HfNiGe (101) (Pnma, orthorhombic) was studied in RPBE, where its DFT (RPBE) adsorption energy for C* equals 1.91 eV.
Within r2SCAN meta-GGA, TiVMo (11-20) (P3m1, trigonal) is found to have a work function φ of 4.2 eV.
Within HSE06 hybrid DFT, Mg$_4$Zn$_2$Ni$_3$O$_9$ (Fm-3m, cubic) is found to have a calculated bandgap of 4.4 eV.
Within r2SCAN meta-GGA, Cd$_3$SiO$_5$ (P4$_2$/mcm, tetragonal) is found to have a formation enthalpy of -1.8 eV/atom.
Sr$_{11}$CaGdBi$_{11}$Cu$_{12}$S$_{36}$ (10-1) (Pm, monoclinic) was studied in r2SCAN meta-GGA (remark: may be polar), where its specific surface energy equals 0.5 J/m^2.
Within r2SCAN meta-GGA, a neutral N vacancy in Mg4Ti15ReN20 (P4/m) (N-rich) is found to have an E$_f$ of 0.5 eV.
Sm$_2$ZrS$_5$ (Pnma, orthorhombic) was studied in r2SCAN meta-GGA, where its shear modulus G equals 47 GPa and its modulus of elasticity in tension equals 119 GPa.
Li$_7$NiSn$_3$ (R3m, rhombohedral) was studied in r2SCAN meta-GGA, where its D$_{calc}$ equals 4.24 g cm⁻³, its ΔE vs. competing phases equals 37 meV atom⁻¹, its E$_{coh}$ equals 2.67 eV/atom and its density of states at the Fermi level equals 0.30 per eV per atom.
Within r2SCAN+U+rVV10, CoSeO₃·H₂O (P2₁/c, monoclinic) is found to have an exfoliation energy of 16.1 meV/Å^2.
Within r2SCAN+rVV10, Rb$_2$GeS$_3$ (C2/m, monoclinic) is found to have an average volume per atom of 30 Å^3/atom. In experiments on it, the volume is 30.40 Å³/atom (296 K, diffraction).
Ba32Y15CuO48F16 (Cm) was studied in r2SCAN meta-GGA, where its formation enthalpy equals -3.4 eV/atom.
CuFe$_2$O$_4$ (001) (P4$_1$22, tetragonal) was studied in the study of adsorption in HSE06 (starting from r2SCAN's structures), where its hybrid-DFT (HSE06) adsorption energy for *O equals 2.83 eV, its adsorption energy E$_{ads}$ of OH calculated with the HSE06 hybrid functional equals 0.82 eV and its HSE06-calculated ΔE_O* − ΔE_OH* equals 2.01 eV.
Mg$_2$CdZn$_2$S$_5$ (I-4m2, tetragonal) was studied in HSE06 hybrid DFT, where its calculated smallest direct gap equals 3.39 eV and its calculated band gap with SOC equals 3.37 eV.
Within r2SCAN meta-GGA, Ba5SrMg2Si4O16 (P2/c) is found to have a D$_{calc}$ of 5.01 g cm⁻³, a ΔE vs. competing phases of 27 meV atom⁻¹ and an E$_{coh}$ of 6.03 eV/atom.
Zr5InBi3 (P63/mcm) was studied in r2SCAN meta-GGA, where its average volume per atom equals 23 Å^3/atom.
Pt$_3$Ag$_2$P (P4$_3$32, cubic) was studied in DFT (PBEsol), where its average volume per atom equals 16 Å^3/atom.
Within r2SCAN meta-GGA, Cr$_2$AlC MAX phase (P6$_3$/mmc, hexagonal) is found to have an average volume per atom of 11 Å^3/atom.
Within r2SCAN+rVV10, Zr$_2$HSe (P4/nmm, tetragonal) is found to have a formation enthalpy of -1.0 eV/atom.
Within r2SCAN meta-GGA, NdAgO$_2$ (R-3m, rhombohedral) is found to have a D$_{calc}$ of 6.37 g cm⁻³ and a ΔE vs. competing phases of 22 meV atom⁻¹.
The (331) surface of Heusler Pd2TiSn (Fm-3m) was studied in r2SCAN meta-GGA, where its work function φ equals 4.5 eV.
Within HSE06 hybrid DFT, GeSbSe2Br (R-3m) is found to have a calculated bandgap of 0.9 eV.
Within r2SCAN+rVV10, the (10-1) surface of CsW2ReTe3 (P21/m) is found to have a work function φ of 2.5 eV.
Within r2SCAN meta-GGA, ThAuH (110) (Cmcm, orthorhombic) is found to have a specific surface energy of 1.3 J/m^2.
Within r2SCAN meta-GGA, Zr$_3$Ti$_2$Si$_3$ (011) (Pnma, orthorhombic) is found to have a work function φ of 3.9 eV.